| Formula | Symmetry | Case | expt. | Method | Remark | Result |
|---|---|---|---|---|---|---|
| monoclinic sodium copper manganese selenide (NaCuMnSe2) | Cm | neutral Mn monovacancy (V_Mn), cell size N_atoms = 30 | - | r2SCAN | doubtful: the moment doesn't fit the electron count, so bands are partly filled on this k-mesh | calculated largest eigenvalue gap in the neighborhood of the Fermi level 1.304 eV; calculated occupied-unoccupied gap 0.000 eV |
| rhombohedral cesium thallium chloride (CsTlCl2) | R3m | - | - | HSE06 | - | calculated largest eigenvalue gap in the neighborhood of the Fermi level 4.451 eV; calculated occupied-unoccupied gap 4.451 eV |
| rhombohedral BaSrBiSbO6 | R3 | neutral O monovacancy (V_O) (4-fold site), cell size N_atoms = 30 | - | r2SCAN | - | calculated largest eigenvalue gap in the neighborhood of the Fermi level 1.940 eV; calculated occupied-unoccupied gap 1.940 eV |
| tetragonal SrTiO3 | I4/mcm | Ce substituting for Sr, 1 in 8 | undoped SrTiO3 (perovskite, I4/mcm): band gap = 3.26 eV (single crystal, 3 K, optical absorption) | PBEsol | - | calculated largest eigenvalue gap in the neighborhood of the Fermi level 2.085 eV; calculated occupied-unoccupied gap 0.000 eV |
| monoclinic Zn6S5Te | C2 | - | - | HSE06 | - | calculated largest eigenvalue gap in the neighborhood of the Fermi level 2.767 eV; calculated occupied-unoccupied gap 2.767 eV |
| BeZnS2 | I-42d | Ga substituting for Zn, 1 in 8 | - | MS-B86bl | - | calculated largest eigenvalue gap in the neighborhood of the Fermi level 2.433 eV; calculated occupied-unoccupied gap 0.000 eV |
| monoclinic Cd2Hg2SSe3 | Pm | - | - | HSE06 | - | calculated largest eigenvalue gap in the neighborhood of the Fermi level 0.643 eV; calculated occupied-unoccupied gap 0.643 eV |
| monoclinic Na6P2SbSe7 | Cm | intermediate pair | - | HSE06 | - | calculated largest eigenvalue gap in the neighborhood of the Fermi level 0.772 eV; calculated occupied-unoccupied gap 0.772 eV; net spin magnetization integrated over the cell 2 μB; largest local spin magnetic moment μ_spin 0.303 μB |